Calculated properties

## colquiriite AlCaLiF6
r²SCAN results
energy of formation: -3.87 eV/atom

## hexagonal LaCaKF6 (P-6, no. 174)
HSE results
calculated least direct gap: 9.40 eV

## orthorhombic PbTeS3 (Pnma, no. 62), start: r²SCAN
GW (G0W0@r2SCAN) results
calculated band gap: 0.98 eV

## monoclinic PdNa2Te2 (C2/m, no. 12)
r2SCAN+rVV10 results
net moment: 0.00 μB/atom

## monoclinic CuPS (Cm, no. 8)
HSEsol results
energy of formation: -0.29 eV/atom

## cubic Be16Ni7W6 (Fm-3m, no. 225), treated as non-magnetic
r²SCAN results
energy of formation: -0.28 eV/atom

## triclinic NbCr2O5F (P1, no. 1)
r2SCAN+rVV10 results
energy of formation: -2.68 eV/atom

## La2BrCl2 (C2/m)
r2SCAN+rVV10 results
volume: 31.4 Å³/atom

## tetragonal TaTiO4 (I-4m2, no. 119)
r²SCAN results
energy of formation: -3.10 eV/atom

## orthorhombic Ir5Si3 (Cmcm, no. 63)
r²SCAN results
net moment: 0.00 μB/atom

## monoclinic BiBaO3 (C2/m, no. 12)
r²SCAN results
volume: 16.6 Å³/atom
measured: volume = 16.42 Å³/atom (diffraction)

## Pb3Br2F4 (I4/mmm)
r²SCAN results
bulk modulus: 45 GPa